| Crystal | Symmetry | Case | Functional | Cell volume per atom [Å³ per atom] | expt. |
|---|---|---|---|---|---|
| body-centered cubic columbium | - | - | DFT (PBEsol) | 17.4 | volume 18.56 Å³/atom (diffraction) |
| Pt4AgCuIn2 | No. 123 | - | DFT-LDA | 15.3 | - |
| Co2Ru3Al5 | No. 65 | - | PET-OMat-S (machine-learned potential) | 12.8 | - |
| H3TeCCl3 | No. 14 | - | PET-MAD-S 1.6+D3(BJ) (machine-learned potential) | 18.8 | volume 18.84 Å³/atom (diffraction) |
| Al2SeS | No. 31 | -1.6% uniaxial strain along [100] | PET-OMat-S (machine-learned potential) | 25.1 | - |
| MgZnO2 | No. 187 | - | rigid-ion Morse (force field) | 11.0 | - |
| BaFe2P2I2 | No. 71 | - | DFT (PBEsol) | 25.8 | - |
| PbSiSe3 | R3m | -0.8% biaxial strain in the (0001) plane | rev-vdW-DF2 | 25.1 | - |
| SnSi5 | No. 11 | -2% biaxial strain in the (001) plane | DFT-LDA | 21.3 | - |
| TlMnTiF7 | No. 63 | - | PBE+U | 14.7 | - |
| niobium monophosphide (NbP) | No. 109 | - | r2SCAN meta-GGA | 15.9 | - |
| Sn2Ge5Si | No. 156 | -0.8% biaxial strain in the (0001) plane | SevenNet-l3i5 (machine-learned potential) | 26.0 | - |
| Al3GaTe4 | No. 97 | at 1.5 GPa | PET-MAD-S 1.6 (machine-learned potential) | 27.2 | - |
| Li2NbBiO6 | No. 148 | +4.5% biaxial strain in the (0001) plane | SevenNet-0 (machine-learned potential) | 12.2 | - |
| SnWS2Te2 | No. 156 | - | rev-vdW-DF2 | 23.6 | - |
| CoPd2Au2Cu | No. 6 | -2% biaxial strain in the (001) plane | EAM (force field) | 14.3 | - |
| HfTaNb2C4 | No. 65 | at 1.5 GPa | r2SCAN meta-GGA | 11.4 | - |
| Mo6SnS8 Chevrel phase | - | +1.6% biaxial strain in the (10-10) plane | GFN1-xTB (tight binding) | 19.1 | unstrained Mo6SnS8 (R-3): volume 18.54 Å³/atom (diffraction) |
| Ag2TaNbO6 | R3 | - | DFT (PBE) | 12.5 | - |
| BaSrNbZrO6 | No. 47 | - | r2SCAN meta-GGA | 14.0 | - |
| MoAl2 | No. 123 | -1.5% biaxial strain in the (001) plane | DFT (PBE) | 18.7 | - |
| Ba2LaNbO6 | C2/m | -2.4% biaxial strain in the (010) plane | DFT (PBEsol) | 15.4 | unstrained Ba2LaNbO6 (C2/m): volume 16.10 Å³/atom (diffraction) |
| Hf3ZrO8 | No. 25 | - | DFT (PBE) | 11.3 | - |
| In3Al2As2Sb3 | No. 160 | - | DFT (PBE) | 31.1 | - |
| Fe2CoPd2Ni | No. 38 | +3% uniaxial strain along [010] | DFT (PBE) | 13.0 | - |
| Al2PAs | No. 160 | - | GFN1-xTB (tight binding) | 21.4 | - |
| Ta3Si5C8 | No. 81 | - | r2SCAN meta-GGA | 11.8 | - |
| SnSiO4 | No. 82 | - | PW91 | 18.5 | - |
| VNbO4 | No. 113 | no spin | DFT (PBEsol) | 10.6 | - |
| Ni2Cu3Al3 | No. 12 | - | vdW-DF-cx | 12.2 | - |
| Ta3NbS10 | No. 25 | - | DFT (PBEsol) | 24.0 | - |
| LaVAs2Cl2 | No. 6 | - | PBE+D3(BJ) | 24.2 | - |